Compound	Space group	System	measured	Method	Work function φ [eV]
LiNi<sub>3</sub>Sn<sub>2</sub>	Pnnm, No. 58	(211) slab, no spin	-	r2SCAN	4.4
CrZr2VN4	R-3m	(01-18) surface	-	r2SCAN	2.8
Ti<sub>4</sub>ON	P-3m1, No. 164	(01-12) slab	-	r2SCAN	3.9
Au<sub>3</sub>Zn	I4/mmm, No. 139	(114) slab	-	r2SCAN	5.0
Re<sub>2</sub>Al	I4/mmm, No. 139	(105) slab	-	r2SCAN	4.6
ScHf<sub>2</sub>N<sub>3</sub>	P-3m1, No. 164	(10-12) slab	-	r2SCAN	1.9
Ba<sub>2</sub>RhPd	P-3m1, No. 164	(10-10) slab	-	r2SCAN	1.6
VCoP	Pnma, No. 62	(101) slab	-	r2SCAN	4.2
YMg<sub>4</sub>Cu	Cmmm, No. 65	(100) slab	-	r2SCAN	3.4
NiPt<sub>5</sub>GaAl	P4/mmm, No. 123	(113) slab	-	r2SCAN	5.0
LaCoSi	P213	(110) surface, no spin	LaCoSi (P4/nmm): work function = 2.7 eV	r2SCAN	2.6
Er<sub>6</sub>Cu<sub>2</sub>Al	Immm, No. 71	(010) slab	-	r2SCAN	3.1
TiRe<sub>2</sub>	I4/mmm, No. 139	(001) slab	-	r2SCAN	3.3
AgAu<sub>4</sub>	I4/m, No. 87	(121) slab	-	r2SCAN	5.0
MoTe	P6<sub>3</sub>/m, No. 176	(11-20) slab	-	LDA	5.0
SrCa2CuZn2Si3	Cmcm	(001) surface	-	LDA	2.0
TaHg2Ga	P4/mmm	(101) surface	-	r2SCAN	4.3
TaWSi<sub>4</sub>	P4/mmm, No. 123	(103) slab	-	r2SCAN	4.4
Zr4CuAl7	R-3m	(11-20) surface	-	r2SCAN	4.2
TiTaMo4	Cmmm	(100) surface	-	r2SCAN	4.5
FeCoSi2	P21	(100) surface	-	r2SCAN	4.6
Co<sub>3</sub>Be<sub>2</sub>Si	P-3m1, No. 164	(11-20) slab, no spin	-	r2SCAN	5.0
Pt3Te8	R-3	(11-20) surface	-	r²SCAN+rVV10	4.7
HoPd2Sn	Fm-3m	(311) surface	-	r2SCAN	3.9